{"formula": "monoclinic Ba2SrIn2", "sg": "C2/m, no. 12", "xc": "DFT (r2SCAN)", "shear modulus [GPa]": 7.9, "Young's modulus [GPa]": 20.9, "Poisson ratio": 0.33, "density [g/cm³]": 4.91, "hydrostatic bulk modulus [GPa]": 20.6, "universal anisotropy index": 2.8}
{"formula": "monoclinic digallium triselenide", "experiment": "bulk modulus 51 GPa (powder, high-pressure X-ray diffraction); Ga2Se3 (F-43m): Young's modulus 60.5 GPa (Berkovich nanoindentation)", "xc": "DFT (r2SCAN)", "shear modulus [GPa]": 23.2, "Young's modulus [GPa]": 56.9, "Poisson ratio": 0.23, "density [g/cm³]": 4.95, "hydrostatic bulk modulus [GPa]": 34.2, "universal anisotropy index": 0.92}
{"formula": "hexagonal Hf2NbZn6", "sg": "P6/mmm, no. 191", "xc": "DFT (r2SCAN)", "shear modulus [GPa]": 83.1, "Young's modulus [GPa]": 206, "Poisson ratio": 0.24, "density [g/cm³]": 9.68, "hydrostatic bulk modulus [GPa]": 130, "universal anisotropy index": 0.20}
{"formula": "monoclinic Sc6CS5", "sg": "C2/m, no. 12", "xc": "DFT (r2SCAN)", "shear modulus [GPa]": 72.6, "Young's modulus [GPa]": 177, "Poisson ratio": 0.22, "density [g/cm³]": 3.60, "hydrostatic bulk modulus [GPa]": 106, "universal anisotropy index": 0.25}